When Mg2BN2Br (C2/c) is calculated with DFT (r2SCAN), the density is 3.00 g/cm³, the energy above competing phases is 6 meV/atom and the cohesive energy is 4.69 eV/atom. In the lab, Mg2BN2Br (monoclinic) shows a density of 3.004 g/cm³ (powder, X-ray density). We ran DFT (r2SCAN) on TaNbCN (R3m) (no spin) and found that its calculated band gap is 0.00 eV. We ran r2SCAN+rVV10 on LiAg$_{2}$TaTe$_{4}$ (P$\bar{4}$2m, No. 111) and found that its calculated excess of a free layer's least direct gap over its band gap is 0.00 eV, its depth of a free layer's highest filled level below the vacuum's is 5.04 eV, its step in the vacuum level across a free layer is 0.00 eV, its calculated excess of a free layer's band gap over the crystal's is 0.40 eV and its net moment of a free layer is 0 μB per nm². We ran DFT-PBE on Lu6Ni2Sn (Immm) and found that its volume is 23.7 Å³/atom. As measured, it has a volume of 22.88 Å³/atom (diffraction). When TaReTe$_{4}$ (Pmma, No. 51) is calculated with DFT-PBE, the volume is 28.8 Å³/atom. When KWF$_{7}$ (R3, No. 146) is calculated with DFT (r2SCAN), the formation energy is -3.00 eV/atom. When NaTl-type LiCd (Fd-3m) is calculated with DFT (r2SCAN), the formation energy is -0.26 eV/atom. We ran DFT (r2SCAN) on YScCu$_{2}$Ga (P4$_{2}$/mnm, No. 136) and found that its formation energy is -0.37 eV/atom. We ran PBEsol, quasi-harmonic to first order on Na$_{2}$ZrGe$_{2}$O$_{7}$ (P$\bar{1}$, No. 2) and found that its mean linear thermal expansion at 300 K by PBEsol is 9.9 10⁻⁶/K, its mean linear thermal expansion from 300 to 1000 K by PBEsol is 11.4 10⁻⁶/K and its mean Grüneisen parameter at 300 K by PBEsol is 0.90. When KCo$_{4}$O$_{8}$ (I4/m, No. 87) is calculated with DFT (r2SCAN) (remark: the magnetic order is undecided), the net magnetic moment is 0.00 μB/atom. We ran DFT (r2SCAN) on RbGdTe$_{4}$ (P4/nbm, No. 125) and found that its net magnetic moment is 0.00 μB/atom. We ran DFT (r2SCAN) on ordered Sr$_{2}$Hg$_{0.5}$Cd$_{0.5}$Sn (P4/mmm, No. 123) and found that its density is 5.72 g/cm³, its energy above competing phases is 9 meV/atom, its cohesive energy is 2.58 eV/atom and its states at Fermi level is 0.024 per eV per atom. We ran DFT (r2SCAN) on BaMnAsH (P4/nmm, No. 129) and found that its formation energy is -0.90 eV/atom. We ran DD-r2SCANH with spin-orbit coupling on LiBaAlF$_{6}$ (F$\bar{4}$3m, No. 216) and found that its calculated band gap is 13.98 eV. When Cu$_{2}$ZrF$_{10}$ (P$\bar{6}$m2, No. 187) is calculated with DFT (r2SCAN), the magnetisation with spins free to turn is 0.00 T and the lead of the lowest order, collinear or not, over parallel spins is 161 meV per magnetic atom. When matlockite-type strontium fluorobromide (P4/nmm, No. 129) is calculated with DFT (r2SCAN), the volume is 22.0 Å³/atom. We ran DFT (r2SCAN) on KBiTi$_{2}$O$_{6}$ (Amm2, No. 38) and found that its net magnetic moment is 0.00 μB/atom. We ran r2SCAN+rVV10 on chromium(II) sulfide (I4/mmm, No. 139) and found that its volume is 19.0 Å³/atom. In experiments on CrS (P63/mmc), the volume is 14.81 Å³/atom (diffraction). When MnVF$_{8}$ (C2/m, No. 12) is calculated with r2SCAN+U, the formation energy is -2.69 eV/atom. We ran DFT (r2SCAN) on ThMn$_{2}$ (Fd$\bar{3}$m, No. 227) and found that its largest atomic moment is 3.81 μB, its magnetisation is 0.00 T, its size of the spin polarisation at Fermi level is 0.0 % and its lead of parallel spins over the best other order is -165 meV per magnetic atom. We ran DFT (r2SCAN) on Li5Fe3N4 (Cmmm) and found that its net magnetic moment is 0.00 μB/atom. When NaY$_{2}$InSe$_{4}$ (P2/c, No. 13) is calculated with r2SCAN+rVV10, the net magnetic moment is 0.00 μB/atom. When TbOsSi$_{2}$ (Cmcm, No. 63) (without spin polarization) is calculated with DFT-PBE, the density is 9.35 g/cm³ and the states at Fermi level is 0.50 per eV per atom. We ran r2SCAN+rVV10 on Hf$_{5}$BAs$_{3}$ (P6$_{3}$/mcm, No. 193) and found that its net magnetic moment is 0.00 μB/atom.